Computed values

- La2Cu(SeO3)4 (space group P21/c): r²SCAN+U+rVV10 shear modulus 20 GPa, Young's modulus E 53 GPa
- cubic Ta₃Re₃N(3 1 1) (space group #227): DFT (r2SCAN) E_surf 2.91 J m⁻²
- Hf3Mo2Si3 (space group P63/mcm), (10-11) surface: DFT (r2SCAN) electron work function 3.70 eV
- eta-AuSn₄ (space group #68): DFT (r2SCAN) shear modulus 16 GPa, Young's modulus E 45 GPa; vs experiment: AuSn4 (orthorhombic, Aea2): Young's modulus 71 GPa
- KPd4Se2Cl4 (space group P-42m), (001) surface, slab: large: RPBE (remark: relaxed again to a volume 11% larger than its try's) Ead of O using RPBE 3.71 eV
- hexagonal ZrMo₃N₆ (space group #193): DFT (r2SCAN) B0 300 GPa
- orthorhombic copper peroxide (CuO₂) (space group #61), (0 0 1) face: r²SCAN+U valence band maximum below the vacuum level 5.82 eV
- LuAlO3 (space group P63cm): hybrid DFT (HSE06) calculated min. direct gap 5.60 eV, calculated band gap with SOC 5.59 eV
- monoclinic silver pyrosulfate (Ag₂S₂O₇) (space group #15): r²SCAN+rVV10 ΔEf -1.12 eV atom⁻¹
- CaCuAl (space group P-6m2): DFT (r2SCAN) ΔEf -0.19 eV atom⁻¹
- tetragonal Sc₄Co₂GaGe(1 0 0) (space group #123): DFT (r2SCAN) (remark: on the Sc2CoGa side of (100), C next to Sc, H to Co and Sc) r2SCAN CH₄(g) dissociative chemisorption barrier 0.39 eV, r2SCAN transition-state energy for CH₄ dissociation 0.39 eV
- orthorhombic lithium orthoniobate (Li₃NbO₄) (space group #62): DFT (r2SCAN) volume 11.6 Å³ per atom; vs experiment: Li3NbO4 (C2/m): volume 9.48 Å³/atom (300 K, diffraction)